Calculations on cubic perovskite MgTiO3 with AFQMC yield an atomic volume of 11.0 A^3/atom. When MgTiO3 (R-3) is measured, the volume is 10.25 Å³/atom (diffraction). With HSE06, we obtain for A15 V3Pt (space group Pm-3n) an atomic volume of 13.5 A^3/atom. Experiment gives it a volume of 13.89 Å³/atom (diffraction). With PET-OMAD-S+D3(BJ) (machine-learned potential), we obtain for ScCl2Br (space group No. 12) an atomic volume of 25.4 A^3/atom. With HSE06, we obtain for BaCa2S3 (space group Immm) an atomic volume of 27.6 A^3/atom. With HISS+SOC, we obtain for SrNiSi (space group No. 129) an atomic volume of 23.9 A^3/atom. Calculations on TaGa2Al3 (space group P-4m2) with LDA yield an atomic volume of 16.3 A^3/atom. With r²SCAN, we obtain for Cd2ZnO3 (space group No. 9) (at 5 GPa) an atomic volume of 14.0 A^3/atom. With HSE06, we obtain for ordered Hg0.5Zn0.5S (space group No. 122) (at 4.5 GPa) an atomic volume of 21.4 A^3/atom. With r²SCAN, we obtain for MgIr2Al3 (space group P4/mmm) an atomic volume of 15.4 A^3/atom. With r²SCAN+D3(BJ), we obtain for ordered Ga0.5Al0.5As (space group No. 156) (+0.5% biaxial strain in the (0001) plane) an atomic volume of 22.7 A^3/atom. With r²SCAN, we obtain for Mg2TaN3 (space group No. 12) an atomic volume of 10.4 A^3/atom. Calculations on ordered Ta0.5Nb0.5N (space group No. 51) with PET-OMat-S (machine-learned potential) yield an atomic volume of 10.8 A^3/atom.